1. NbGeO4 [Cmmm], -2% biaxial strain parallel to (001): r²SCAN a 6.415 Å, unit cell dimension b 6.522 Å, lattice parameter c 2.958 Å, ρ 6.159 g/cc, avg. NN distance r_NN 1.891 Å, shortest bond length from Nb to its first coordination sphere 1.981 Å
2. AlLaTeSe [Pm], -1.5% [010] uniaxial strain: HSE06 a 4.399 Å, unit cell dimension b 12.71 Å, lattice parameter c 6.146 Å, ρ 5.750 g/cc, avg. NN distance r_NN 2.724 Å, shortest bond length from Se to its first coordination sphere 2.473 Å
3. Ti4N5 [I4/m]: r²SCAN a 6.670 Å, lattice parameter c 4.134 Å, ρ 4.722 g/cc, avg. NN distance r_NN 2.042 Å
4. MgV2O5 [Cmcm], at 3 GPa: r²SCAN a 3.654 Å, unit cell dimension b 9.890 Å, lattice parameter c 10.88 Å, ρ 3.482 g/cc, avg. NN distance r_NN 1.796 Å, shortest bond length from Mg to its first coordination sphere 2.002 Å; vs measured: MgV2O5 (Cmcm): a = 3.692 Å (X-ray diffraction, on the paper's own axes)
5. Ti5Co6Ta [Cmmm], under an applied pressure of 5 GPa: PBEsol a 4.120 Å, unit cell dimension b 12.37 Å, lattice parameter c 5.905 Å, ρ 8.543 g/cc, avg. NN distance r_NN 2.513 Å, shortest bond length from Ti to its first coordination sphere 2.504 Å
6. Ti2Ir [Fd-3m]: r²SCAN a 11.64 Å, ρ 9.700 g/cc, avg. NN distance r_NN 2.585 Å, shortest bond length from Ir to its first coordination sphere 2.581 Å, maximum first-shell Ir–neighbour separation r_max 2.606 Å
7. η-Sn4Au [Ccce], +1% [010] uniaxial strain: r²SCAN a 6.469 Å, unit cell dimension b 12.16 Å, lattice parameter c 6.518 Å, ρ 8.705 g/cc, avg. NN distance r_NN 2.892 Å, shortest bond length from Sn to its first coordination sphere 2.892 Å; vs measured: Sn4Au (Ccce): a = 6.547, b = 11.757, c = 6.496 Å (X-ray diffraction, on the paper's own axes); unstrained Sn4Au (η, PtSn4 type, Aea2): density 9.2 g/cm³
8. PtAuAg10 [Cm], +1.6% uniaxial strain along [010]: r²SCAN a 5.727 Å, unit cell dimension b 9.646 Å, lattice parameter c 7.625 Å, ρ 11.80 g/cc, avg. NN distance r_NN 2.856 Å, shortest bond length from Au to its first coordination sphere 2.864 Å
9. Ta2NaKO6 [Amm2], under an applied pressure of 10 GPa: PBEsol a 7.821 Å, unit cell dimension b 5.532 Å, lattice parameter c 5.532 Å, ρ 7.215 g/cc, avg. NN distance r_NN 2.111 Å, shortest bond length from O to its first coordination sphere 1.939 Å
10. Si3N [Cmmm], under an applied pressure of 1.5 GPa: r²SCAN+rVV10 a 6.693 Å, unit cell dimension b 11.55 Å, lattice parameter c 5.645 Å, ρ 1.496 g/cc, avg. NN distance r_NN 1.938 Å, shortest bond length from N to its first coordination sphere 1.113 Å
11. weberite-type Ag2Te2O7, +0.75% biaxial strain parallel to (001): r²SCAN a 7.346 Å, unit cell dimension b 10.29 Å, lattice parameter c 7.507 Å, ρ 6.821 g/cc, avg. NN distance r_NN 1.994 Å, shortest bond length from Ag to its first coordination sphere 2.267 Å; vs measured: Ag2Te2O7 (Imma): a = 7.266, b = 10.143, c = 7.602 Å (on the paper's own axes)
12. Mg2BaO3 [Immm]: HSE06 a 3.576 Å, unit cell dimension b 4.170 Å, lattice parameter c 10.58 Å, ρ 4.923 g/cc, avg. NN distance r_NN 2.150 Å
13. BiInS2 [R-3m]: r²SCAN a 3.753 Å, lattice parameter c 25.35 Å, ρ 6.251 g/cc, avg. NN distance r_NN 2.650 Å, shortest bond length from Bi to its first coordination sphere 2.770 Å, maximum first-shell Bi–neighbour separation r_max 2.770 Å
14. ZrTeS2 [Pm]: r²SCAN+D3(BJ) a 5.482 Å, unit cell dimension b 3.758 Å, lattice parameter c 9.410 Å, ρ 4.887 g/cc, avg. NN distance r_NN 2.479 Å, angle β between the conventional lattice vectors a and c 97.33 degrees
15. As2SSe2 [R-3m], at 8 GPa: r²SCAN+D3(BJ) a 3.614 Å, lattice parameter c 25.64 Å, ρ 5.836 g/cc, avg. NN distance r_NN 2.566 Å, shortest bond length from As to its first coordination sphere 2.553 Å, maximum first-shell As–neighbour separation r_max 2.617 Å
16. ordered CoGa0.8Al0.2 [P4/mmm], +0.75% [110] uniaxial strain: r²SCAN a 2.852 Å, lattice parameter c 14.13 Å, ρ 8.678 g/cc, avg. NN distance r_NN 2.454 Å, shortest bond length from Co to its first coordination sphere 2.450 Å, maximum first-shell Co–neighbour separation r_max 2.474 Å
17. Ni9Pt2Ge [P4/mmm]: r²SCAN a 3.609 Å, lattice parameter c 10.70 Å, ρ 11.81 g/cc, avg. NN distance r_NN 2.516 Å
18. Ag10Te4SeS [C2], under an applied pressure of 6 GPa: r²SCAN a 4.368 Å, unit cell dimension b 13.06 Å, lattice parameter c 12.56 Å, ρ 7.891 g/cc, avg. NN distance r_NN 2.604 Å, shortest bond length from Te to its first coordination sphere 2.693 Å
19. SnPt4S6Se4 [P3m1], under an applied pressure of 0.5 GPa: r²SCAN+rVV10 a 3.641 Å, lattice parameter c 26.44 Å, ρ 7.697 g/cc, avg. NN distance r_NN 2.467 Å, mean distance between the platinum site and the 6 closest atoms 2.442 Å
20. Hf2B3C [Imm2]: r²SCAN a 3.044 Å, unit cell dimension b 7.163 Å, lattice parameter c 5.262 Å, ρ 11.62 g/cc, avg. NN distance r_NN 1.980 Å, shortest bond length from B to its first coordination sphere 1.688 Å
21. IrCo7Ti8 [I4/mmm], under an applied pressure of 8 GPa: r²SCAN a 8.380 Å, lattice parameter c 5.928 Å, ρ 7.879 g/cc, avg. NN distance r_NN 2.543 Å, shortest bond length from Ti to its first coordination sphere 2.531 Å, maximum first-shell Ti–neighbour separation r_max 3.012 Å
22. Al6PdCo5 [Cmmm]: PBEsol a 4.040 Å, unit cell dimension b 12.12 Å, lattice parameter c 5.764 Å, ρ 6.623 g/cc, avg. NN distance r_NN 2.443 Å, shortest bond length from Al to its first coordination sphere 2.426 Å
23. C5H10N2O6 [P2_1], under an applied pressure of 8 GPa: r²SCAN+D3(BJ) a 5.654 Å, unit cell dimension b 6.322 Å, lattice parameter c 8.937 Å, ρ 2.024 g/cc, avg. NN distance r_NN 1.088 Å, shortest bond length from O to its first coordination sphere 1.001 Å; vs measured: C5H10N2O6 (P21): a = 6.641, b = 6.916, c = 9.05 Å (80 K, X-ray diffraction, on the paper's own axes)
24. Co7V3 [C2/m], +1% biaxial strain parallel to (100): r²SCAN a 12.66 Å, unit cell dimension b 3.532 Å, lattice parameter c 4.990 Å, ρ 8.640 g/cc, avg. NN distance r_NN 2.423 Å, shortest bond length from V to its first coordination sphere 2.381 Å